We ran PET-OMat-S (machine-learned potential) on Ba2YTaO6 (Fm-3m) (+1% uniaxial strain along [110]) and found that its volume is 15.6 Å³ per atom.

We ran CHGNet 0.3.0 (machine-learned potential) on monoclinic ordered GeS0.5Te0.5 (No. 6) (+3% shear strain between [001] and [010]) and found that its lowest optical phonon at the zone centre (negative if imaginary) is 33.02 cm⁻¹.

We ran PET-OMAD-S+D3(BJ) (machine-learned potential) on CdSnS2 (R3m) (remark: without LO-TO splitting) and found that its highest zone-center phonon frequency is 306 cm⁻¹.

We ran PBE+D3+SOC on half-Heusler SnAuMg (+1.2% uniaxial strain along [110]) and found that its calculated band gap is 0.00 eV.

When InCl (Cmcm) (+1.2% uniaxial strain along [010]) is calculated with PBEsol, the longest distance from In to its first shell of neighbours is 3.387 Å and the mean transverse strain is -0.325 %.

We ran PBEsol on orthorhombic SnHfO4 (No. 65) and found that its formation energy is -2.70 eV per atom.

In the lab, In0.5Ga0.5P (alloy, F-43m) at ambient pressure shows a band gap of 1.9 eV (295 K). When monoclinic ordered In0.5Ga0.5P (No. 8) (at 2 GPa) is calculated with HSE06@PBE, the calculated band gap is 2.05 eV.

We ran LDA on SbBN2 (P-3m1) and found that its calculated smallest direct gap is 2.128 eV.

We ran WC on trigonal ordered Ti0.5Zr0.5Mo2N3 (No. 156) and found that its volume is 10.2 Å³ per atom.

We ran PET-MAD-S 1.6 (machine-learned potential) on tetragonal Cu2Zn (No. 139) (-1% biaxial strain in the (001) plane) and found that its volume is 12.1 Å³ per atom.

We ran LDA on an isolated sheet of GeSb2S4 (on the lattice of GeSb2Se4) (remark: doubtful) and found that its density of states within about 0.2 eV of the Fermi level is 0.138 states/eV per atom.

We ran PBE on monoclinic Ni3TaGeSi3 (No. 6) and found that its density of states within about 0.2 eV of the Fermi level is 0.416 states/eV per atom.

As measured, unstrained AlTi4N3 (P63/mmc) has a volume of 11.33 Å³/atom (diffraction). We ran GFN1-xTB (tight binding) on AlTi4N3 MAX phase (-1.5% uniaxial strain along [0001]) and found that its volume is 10.2 Å³ per atom.

When monoclinic ordered Ga0.75Al0.25P0.75As0.25 (No. 8) (+3% biaxial strain in the (010) plane, other dimensions held) is calculated with MACE-MPA-0 (machine-learned potential), the energy relative to the unstrained cell is 22.21 meV/atom and the mean in-plane stress, positive in tension is 5.154 GPa.

When VNbO4 (I-4m2) is calculated with PBE, the density of states within about 0.2 eV of the Fermi level is 0.543 states/eV per atom, the spin polarisation near the Fermi level is 89.31 % and the largest spin moment on one atom is 1.518 μB.

We ran r²SCAN on monoclinic ordered Zn0.5Hg0.5Se0.75Te0.25 (No. 6) (+2.4% uniaxial strain along [100]) and found that its energy relative to the unstrained cell is 3.834 meV/atom and its uniaxial stress, positive in tension is 1.891 GPa.

When an isolated sheet of WTe2 (-0.8% uniaxial strain in its plane, at right angles to a shortest lattice vector) is calculated with PBE (remark: without LO-TO splitting), the highest zone-center phonon frequency is 237 cm⁻¹.

Experimentally, CrSb2 (Pnnm) has a volume of 22.59 Å³/atom (diffraction). When CuAl2-type CrSb2 (No. 140) (spins ferromagnetic) is calculated with PBE, the volume is 20.5 Å³ per atom.

When trigonal ordered WSe1.25Te0.75 (No. 156) (-0.5% uniaxial strain along [1-100]) is calculated with PBE+D3(BJ) (remark: doubtful), the mean electron effective mass is 0.45 electron masses.

As measured, GaN (P63mc) has a highest zone-centre phonon of 692 cm⁻¹ (300 K, inelastic x-ray scattering). We ran RPBE on GaN (remark: without LO-TO splitting) and found that its highest zone-center phonon frequency is 638 cm⁻¹.

When tetragonal Al6Ir (No. 139) is calculated with LDA (remark: doubtful: it includes the strain energy of another functional's geometry), the formation energy is -0.26 eV per atom.

When trigonal AlBN2 (No. 164) is calculated with rev-vdW-DF2, the mean electron effective mass is 0.83 electron masses.

We ran PBE+D3(BJ) on MoSSe (P63mc) (+2.4% biaxial strain in the (0001) plane, other dimensions held) and found that its calculated smallest direct gap is 1.353 eV.

As measured, unstrained CdAu (Pm-3m) has a volume of 18.30 Å³/atom (diffraction). When B2 CdAu (No. 221) (+1.6% biaxial strain in the (001) plane) is calculated with PBE, the volume is 19.5 Å³ per atom.